Simulation summary

## SnHg7 in Fm-3m
GAM results
average volume per atom: 33.6 Å³/atom

## HgPbSSe in P3m1
PET-OMAD-S (machine-learned potential) results
ΔE_f: -0.35 eV atom⁻¹

## cobalt monoboride in Cmcm
PBEsol+DMFT results
largest long-lived d-shell local moment in the paramagnetic state: 0.103 μB
maximum equal-time d-shell moment: 1.410 μB
ratio of the quasiparticle effective mass to the band mass: 1.312

## MgPb2SnS4 in P2/m, +2.4% uniaxial strain along [100]
DFT (LDA) results
energy difference ΔE with respect to the unstrained lattice: 2.433 meV per atom
uniaxial normal stress (compression negative): 1.449 GPa

## Bi2CeLi3 in P-3m1, +1.5% isotropic strain within the (10-10) plane
DFT (LDA) results
net magnetization: 0.16 μB per atom

## quicklime, -0.8% [110] uniaxial strain
DFT-HSE06 results
calculated direct gap E_g,dir: 5.710 eV
experimental value: unstrained CaO (NaCl type, Fm-3m): smallest direct gap 6.88 eV (single crystal, 2 K, direct gap at X point)

## rubidium hexachlorozirconate in R-3, +3.6% isotropic strain within the (11-20) plane
PET-MAD-S 1.6+D3(BJ) (machine-learned potential) results
lowest zone-center optical phonon frequency (negative if imaginary): 14.58 cm^-1

## Ta2WTi in Fm-3m
DFT-HSE06 results
ΔE_f: 0.01 eV atom⁻¹

## IrMo2Si3 in P4/mmm
LDA (VWN) results
N(E) within ~0.2 eV of E_F: 0.617 states/eV per atom

## HgSnSbBi in R3m
DFT-r2SCAN results
N(E) within ~0.2 eV of E_F: 0.277 states/eV per atom
Fermi velocity averaged over the Fermi surface: 5.389 10⁵ m/s

## Cu2SrO2 in I41/amd
DFT-r2SCAN results
remark: doubtful: two programs disagree under PBEsol
crystallographic density D_x: 5.592 g/cm³
c lattice constant: 9.843 angstrom
experimental value: density 5.54 g/cm³ (single crystal, X-ray density, X-ray diffraction), a = 5.48, c = 9.82 Å

## beta-beryllia
DFT (LDA) results
remark: without LO-TO splitting
highest optical phonon frequency at Γ: 989 cm^-1
experimental value: BeO (bromellite, P63mc): highest zone-centre phonon 1097 cm⁻¹ (Raman)

## Al3Co2 in P-3m1
HISS results
N(E) within ~0.2 eV of E_F: 0.521 states/eV per atom
G_VRH: 84.43 GPa
VRH-averaged elastic modulus E: 216.3 GPa
elastic constant C11: 280.1 GPa
elastic constant C12: 115.0 GPa
elastic constant C13: 93.24 GPa

## PtRuMoTi in Ama2
HSEsol+SOC results
N(E) within ~0.2 eV of E_F: 0.603 states/eV per atom

## CuAu in P-3m1, on the lattice of PtAu
WC results
calculated band-gap energy: 0.00 eV

## BaTiO3 in R-3
DFT-r2SCAN results
crystallographic density D_x: 5.383 g/cm³
average nearest-neighbor distance: 2.048 angstrom
lattice constant a: 5.435 angstrom
c lattice constant: 16.87 angstrom
mean bond length between the Ba site and its 6 nearest neighbours: 2.707 angstrom
experimental value: BaTiO3 (tetragonal, P4mm): density 6000 kg/m³